DFT results

[r2SCAN meta-GGA] Li2TaNbO6 in R3, neutral H interstitial, 40-atom cell, from the pure elements (remark: doubtful: it includes the strain energy of another functional's geometry): formation energy = 1.44 eV
[DFT-LDA] Na2PtH6 in Fm-3m, (110) facet, 5.1 Å film: electron affinity = 2.27 eV
[DFT-LDA] wurtzite InSb, (10-10) facet, 15.9 Å film: ionization potential = 4.67 eV [experimental value: InSb (F-43m): ionisation energy 4.77 eV]
[r2SCAN+SOC] hexagonal MoP, (11-20) facet, 8.1 Å film: density of states within about 0.2 eV of the Fermi level = 0.846 states/eV per atom
[DFT-LDA] AlCu in R-3m, (11-20) facet, 8.3 Å film: work function = 4.68 eV
[GGA-PBE] Hf4CN3 in Pm-3m, neutral N-on-C antisite (NC), 32-atom cell: mean outward shift of the defect site's first shell of neighbours = 0.026 Å, largest shift of a host atom = 0.026 Å
[PBEsol+D3] orthorhombic tridymite (SiO2) in C2221, Ga substitutional on Si (GaSi), 25% Ga: net spin moment of the cell = 1 μB, largest spin moment on one atom = 0.198 μB
[GGA-PBEsol] CdZnS2 in P3m1: lattice constant a = 3.932 Å, lattice constant c = 19.56 Å
[PBE+D3] GaAlO3 in R3c, (11-20) facet, 9.9 Å film: calculated smallest direct gap = 2.103 eV [experimental value: GaAlO3 (alloy, R-3c): band gap 6.45 eV (film, XPS energy-loss onset)]
[GGA-PBEsol] Mo6PtAl in Pm-3, neutral Mo monovacancy (VMo), 32-atom cell: mean outward shift of the defect site's first shell of neighbours = -0.016 Å, largest shift of a host atom = 0.148 Å
[GGA-PBEsol] GaAl4Sb5 in R3m, neutral Ga monovacancy (VGa), 40-atom cell (remark: doubtful): net spin moment of the cell = 0.237 μB, largest spin moment on one atom = 0.035 μB
[DFT-LDA] zinc-blende ZnS in F-43m, (110) surface, 7.6 Å film: ionization potential = 6.31 eV [experimental value: ionisation energy 7.5 eV ((110) face, photoemission)]
[GGA-PBEsol] Ba2NbTiO6 in P4/mmm, Sb substituting for Ti, 1 in 4: substitution energy = 6.36 eV
[TPSS] SrCaC2O6 in Pmc21: hole mass (harmonic mean over directions) = 3.978 m_e
[GGA-PBEsol] YScSi2O7 in C2, neutral Si monovacancy (VSi), 33-atom cell, from the pure elements: formation energy = 13.21 eV
[RPBE] Mn2Fe2Co in C2/m, (100) surface, 17.2 Å film: calculated band gap = 0.00 eV
[GGA-PBEsol] WMo in Cmmm, (100) facet, 11.0 Å film: work function = 4.12 eV
[GGA-PBE] Sc2TaNbN4 in P-6m2: volume = 10.9 Å³ per atom
[PBE0@PBE] In2AlPAs2 in Cm, (010) facet, 4.2 Å film: ionization potential = 6.16 eV
[GGA-PBEsol] YInN2 in P4/mmm, neutral N monovacancy (VN) (next to 2 In and 4 Y), 32-atom cell: mean outward shift of the defect site's first shell of neighbours = 0.029 Å, largest shift of a host atom = 0.078 Å
[PBE+D3(BJ)] SnGeSi6O16 in C2 (remark: doubtful): hole mass (harmonic mean over directions) = 2.957 m_e
[rev-vdW-DF2] cubic PdSe2, Sb substitutional on Se (SbSe), 12.5% Sb: density of states within about 0.4 eV of the Fermi level = 0.553 states/eV per atom
[GGA-PBEsol] PtVSi in P63/mmc, (10-10) surface, 10.9 Å film: density of states within about 0.2 eV of the Fermi level = 0.930 states/eV per atom, spin polarisation near the Fermi level = 3.00 %, largest spin moment on one atom = 0.466 μB
[r2SCAN meta-GGA] Zr3CN in R3c, neutral C-on-N antisite, 30-atom cell, from the pure elements: formation energy = 2.06 eV